First-principles data

Crystal; Symmetry; Case; Theory; Remark; Result; expt.
Bi2Ge3O9; P63/m; Mn substituting for Bi, 1 in 4; hybrid DFT (HSE06); -; substitution energy E_sub -0.29 eV; -
HgZn₂SSe₂; I4̄m2; -; TASK; -; theoretical band-gap energy 1.54 eV; -
LaNi₄Cu; P6̄m2; neutral interstitial La (Laᵢ), 36-site supercell; r2SCAN+rVV10; -; "electronic density of states near the Fermi level (within about 0.4 eV) 0.783 states/eV per atom; spin polarization around the Fermi energy -27.37 %; total spin moment per cell 3.635 Bohr magnetons; maximum site-projected spin moment 0.281 Bohr magnetons"; -
Sc₅Sb₄S; I4/mmm; (110) facet, film thickness 8.6 Å; PET-MAD-S 1.6 (machine-learned potential); -; surface energy 0.51 J m⁻²; -
Na₄GaI₅; C2/m; -; hybrid DFT (HSE06); -; mean atomic volume 34.8 Å^3/atom; -
PtNi3Al4; I4/mmm; neutral Ni-on-Pt antisite, 32-atom cell; DFT (r2SCAN); -; "mean outward relaxation of the nearest neighbours around the defect -0.047 angstrom; largest atomic shift in the host crystal 0.116 angstrom"; -
Ta₆WC₇; C2/m; neutral W vacancy defect (Vac_W), 56-site supercell; DFT (r2SCAN); -; electronic density of states near the Fermi level (within about 0.4 eV) 0.291 states/eV per atom; -
SrHOBr; C2/m; O-site F (F_O), on 1 of 8 sublattice sites; hybrid DFT (HSE06); -; "theoretical max. energy gap near E_F 5.248 eV; theoretical energy of the lowest unoccupied state relative to the highest occupied state 0.000 eV"; -
ZrVS₂Se₂; P2/m; -; TASK; -; net spin moment 0.17 μ_B/atom; -
Nb₂VAu; P4/mmm; (110) facet, film thickness 9.1 Å; hybrid DFT (HSE06); -; theoretical band-gap energy 0.00 eV; -
PuO2; Fm-3m; P substituting for O, 12.5% P; DFT-PBEsol; doubtful; "electronic density of states near the Fermi level (within about 0.4 eV) 1.317 states/eV per atom; spin polarization around the Fermi energy 96.71 %"; -
V₁₂AuGa₃; Pmmm; neutral Au antisite on the Ga site (Au_Ga) (site 1 of 2), relative to the pure elements, supercell of 32 atoms; DFT-PBEsol; -; E_form 0.24 eV; -
TaWS4; Pmmn; sheet, 1 layer; MS-PBEl; doubtful; E_vac − E_F 5.84 eV; -
Ru₂Ge₃; P4̄c2; -; DFT (r2SCAN); -; mean atomic volume 15.3 Å^3/atom; volume 14.76 Å³/atom (diffraction)
La₅Ir₂Sn; Fmmm; Sn-site Al (Al_Sn), on 1 of 4 sublattice sites; vdW-DF-cx; -; electronic density of states near the Fermi level (within about 0.4 eV) 0.976 states/eV per atom; -
Pb₇S₂Te₅; P1̄; Pb-site Na (Na_Pb) (next to 6 Te), on 1 of 14 sublattice sites; DFT (r2SCAN); -; "a-axis length 4.476 angstrom; b-axis length 10.04 angstrom; unit-cell parameter c 11.01 angstrom; mean distance between the dopant and its 6 nearest neighbours 3.214 angstrom; volume change per atom -1.238 %"; -
h-boron nitride; -; B-site Ga (Ga_B), 5.56% Ga substitution; DSH; -; "theoretical max. energy gap near E_F 6.032 eV; theoretical energy of the lowest unoccupied state relative to the highest occupied state 6.032 eV"; undoped BN (hexagonal (α-BN), P63/mmc): band gap 6.0 eV (approximate)
VMoN₂; P6̄m2; (112̄0) facet, film thickness 7.0 Å; EV93; -; E_vac − E_F 3.83 eV; -
La2Ag3InAl4; P-4m2; Cd substituting for Ag (5-fold site), 1 in 12; DFT (r2SCAN); -; electronic density of states near the Fermi level (within about 0.4 eV) 0.414 states/eV per atom; -
Au₄Al₃; I4/mmm; -; SevenNet-0 (machine-learned potential); without LO-TO splitting; maximum zone-center phonon frequency (no LO-TO splitting) 308 cm^-1; -
hP12-tungsten diboride; P6₃/mmc; W-site Ni (Ni_W), on 1 of 16 sublattice sites; hybrid DFT (HSE06); -; electronic density of states near the Fermi level (within about 0.4 eV) 0.208 states/eV per atom; -
Hf₁₀ZrTiSn₄Ge₂; Imm2; -; vdW-DF2; -; heat of formation -0.24 eV/atom; -
epsilon-FeSi-type nickel monosilicide; -; Ni-site Sn (Sn_Ni), on 1 of 16 sublattice sites; hybrid DFT (HSE06); -; electronic density of states near the Fermi level (within about 0.4 eV) 0.231 states/eV per atom; -
Cu₆MnO₈; I4/mmm; Cu-site Bi (Bi_Cu), on 1 of 12 sublattice sites; DFT-PBEsol; doubtful; substitution energy E_sub 0.00 eV; -